Simulation summary

Al2NP (R3m), biaxially strained by -0.8% in the (0001) plane
functional: vdW-DF-C09
V/N: 15.1 Å³ per atom

ZrSi2-type HfSi2
functional: PET-OMAD-S (machine-learned potential)
V/N: 15.9 Å³ per atom
measured: volume 16.23 Å³/atom (diffraction)

ordered SrTe0.5Se0.5 (P4/mmm)
functional: PET-OMAD-S (machine-learned potential)
V/N: 33.1 Å³ per atom

Ga2AlAs3 (I-4m2)
functional: PET-MAD-S 1.6 (machine-learned potential)
V/N: 22.9 Å³ per atom